DFT results

Q: What does r²SCAN+rVV10 give for ordered In$_{1.5}$Ga$_{0.5}$O$_{3}$ in No. 206?
A: The calculated energy band gap is 1.77 eV.

Task: estimate the DD-r²SCANH with spin-orbit coupling result for MgHfN2 in R-3m.
Answer: calculated energy band gap 2.40 eV

Task: estimate the HSE result for MgSiTeO6 in P-31c.
Answer: calculated energy band gap 5.30 eV

Task: estimate the r²SCAN result for intermetallic Mn$_{2}$AgZn$_{9}$ in No. 123.
Answer: calculated energy band gap 0.00 eV

Q: What does HSE give for BeGeP$_{2}$ in No. 122?
A: The calculated energy band gap is 1.60 eV.

Q: What does HSE give for the strontium dysprosium molybdenum oxide Sr$_{2}$DyMoO$_{6}$ in No. 14 (remark: 4f levels left out)?
A: The calculated energy band gap is 1.18 eV.

Q: What does GW (G0W0@r²SCAN) give for KVO$_{3}$ (potassium metavanadate) in No. 57?
A: The calculated energy band gap is 5.81 eV.
Experimentally, it has a band gap of 3.1 eV (powder, 295 K, diffuse reflectance).

Task: estimate the r²SCAN result for Ba2Sr3Pd in Cmcm.
Answer: calculated energy band gap 0.00 eV

Q: What does r²SCAN+rVV10 give for the cesium rhodium arsenide CsRh$_{2}$As$_{2}$ in No. 139?
A: The calculated energy band gap is 0.00 eV.

Q: What does G0W0 with spin-orbit coupling give for the lithium magnesium indium telluride LiMg$_{2}$InTe$_{4}$ in No. 121?
A: The calculated energy band gap is 3.03 eV.

Q: What does HSE give for GeS2 in Fd-3m?
A: The calculated energy band gap is 1.12 eV.
In the lab, GeS2 (amorphous) shows an optical gap of 3.07 eV.

Task: estimate the HSE result for Hf$_{2}$ON$_{2}$ in No. 1.
Answer: calculated energy band gap 3.10 eV

Q: What does HSE give for 2H-molybdenum ditelluride in No. 194?
A: The calculated energy band gap is 1.12 eV.
In the lab, it shows a band gap of 0.88 eV (2H, 300 K, infrared measurement at ambient conditions).

Task: estimate the G0W0 with spin-orbit coupling result for CaZrN2 in R-3m.
Answer: calculated energy band gap 1.47 eV

Q: What does HSE give for the silver lead fluoride Ag$_{3}$PbF$_{6}$ in No. 148?
A: The calculated energy band gap is 0.08 eV.

Task: estimate the r²SCAN result for the holmium rhodium germanide HoRh$_{6}$Ge$_{4}$ in No. 187 (remark: 4f levels left out).
Answer: calculated energy band gap 0.00 eV

Q: What does HSE give for HfMo$_{2}$O$_{8}$ (hafnium molybdate) in No. 164?
A: The calculated energy band gap is 4.79 eV.

Task: estimate the HSE result for half-Heusler TiCoSb in F-43m.
Answer: calculated energy band gap 1.40 eV

Task: estimate the r²SCAN result for HfTi2 in P6/mmm.
Answer: calculated energy band gap 0.00 eV

Task: estimate the HSE result for iridarsenite (iridium diarsenide) in No. 14.
Answer: calculated energy band gap 1.31 eV
When IrAs2 (P21/c) is measured, the optical gap is 1.0 eV (arsenopyrite type, powder, 298 K, approximate value, diffuse reflectance).

Task: estimate the DD-RSH-CAM with spin-orbit coupling result for Ag2ZnGeS4 in Pmn21.
Answer: calculated energy band gap 2.38 eV
Experiment gives Ag2ZnGeS4 (phase not stated) a band gap of 2.5 eV (powder).

Task: estimate the HSE result for the magnesium zinc oxide Mg$_{2}$ZnO$_{3}$ in No. 164.
Answer: calculated energy band gap 4.99 eV

Task: estimate the HSE result for C$_{4}$N$_{6}$ in No. 64.
Answer: calculated energy band gap 3.23 eV

Q: What does HSE give for the magnesium zirconium nitride Mg$_{4}$ZrN$_{4}$ in No. 2?
A: The calculated energy band gap is 2.41 eV.